DFT results

In the lab, SrPtCd (Pnma) shows a volume of 24.41 Å³/atom (298 K, diffraction). When SrPtCd in P6̄2m is calculated with r2SCAN, the volume is 24.2 Å³/atom. When CuRhO2 (R-3m) is measured, the optical gap is 1.9 eV (roughly, at an unstated temperature, by diffuse reflectance, on a powder). We ran an optimally tuned hybrid with spin-orbit coupling on 3R-CuRhO₂ and found that its calculated band gap is 2.30 eV. We ran r2SCAN on Ho₂CrO₆ in I4₁/acd and found that its density is 7.18 g/cm³ and its energy above competing phases is -11 meV/atom. When Pb₃HfSiS₇ in P3̄ is calculated with r²SCAN+rVV10, the density is 5.45 g/cm³, the energy above competing phases is 88 meV/atom and the cohesive energy is 4.45 eV/atom. When BaHf(BO₃)₂ in R3̄c is calculated with r2SCAN, the magnetic moment is 0.00 μB/atom. When YPTe in Pnma (gap: HSE06, wavelength: 1550, thickness: 500) is calculated with r2SCAN, the calculated Kane energy of the transition across the least direct gap is 0.03 eV. When NbCl5 in I4/m is calculated with r²SCAN+rVV10, the magnetic moment is 0.00 μB/atom. When Tl(CN)₂ in I4₁/a is calculated with r2SCAN, the electronic permittivity is 2.67, the lowest optical vibration at Γ is 31 cm⁻¹ and the highest vibration at Γ, with the longitudinal shift is 2235 cm⁻¹.